First-principles data

- rhombohedral strontium selenide (R3m, no. 160): PET-MAD-S 1.6 (machine-learned potential) cell volume per atom 31 Å³ per atom [experimental value: SrSe (Fm-3m): volume 30.23 Å³/atom (diffraction)]
- tetragonal BaCoRhGe₂ (I4̄m2, no. 119): optB86b-vdW cell volume per atom 20 Å³ per atom
- tetragonal TiPdCu (I4mm, no. 107): PET-MAD-S 1.6 (machine-learned potential) cell volume per atom 14 Å³ per atom
- BeZn2CdTe4 (P-42m): DFT-LDA cell volume per atom 27 Å³ per atom
- trigonal YIn₂GaN₄ (P3m1, no. 156): MS0 cell volume per atom 15 Å³ per atom
- monoclinic K₂NaInI₄ (P2/m, no. 10), under uniaxial strain of +1.5% in the [010] direction: PET-OMAD-S (machine-learned potential) cell volume per atom 40 Å³ per atom
- monoclinic CuNb₃O₈ (C2/c, no. 15): DFT (PBEsol) cell volume per atom 11 Å³ per atom [experimental value: CuNb3O8 (P21/c): volume 11.67 Å³/atom (diffraction)]
- tetragonal W₃Si₄ (I4/mmm, no. 139): DFT-LDA cell volume per atom 14 Å³ per atom
- tetragonal MgHf₂Au₃ (P4/mmm, no. 123), at a pressure of 5 GPa: HSE06 hybrid DFT cell volume per atom 18 Å³ per atom
- Al2HF5 (C2): PET-OMAD-S (machine-learned potential) cell volume per atom 11 Å³ per atom
- tetragonal ordered MgS₀.₂Se₀.₈ (I4/mmm, no. 139): HSE06 hybrid DFT cell volume per atom 20 Å³ per atom
- cubic LaYInZn (F4̄3m, no. 216): r2SCAN meta-GGA cell volume per atom 27 Å³ per atom